DFT results

crystal & symmetry & case & theory & result & measured \\
\hline
TiN & P63/mmc & - & DFT-PBE & mean atomic volume 9.6 Å³/atom & TiN (Fm-3m): volume 9.51 Å³/atom (diffraction) \\
ordered Sn$_{0.5}$Ge$_{1.5}$SiN$_4$ & Pm & -1.5% uniaxial strain along [100] & DFT-PBE & a 7.893 angstrom; b 3.105 angstrom; unit-cell edge length c 8.142 angstrom; crystallographic density D$_x$ 4.797 g/cc; average nearest-neighbor distance 1.811 angstrom; minimum distance from N to its nearest neighbors 1.750 angstrom & - \\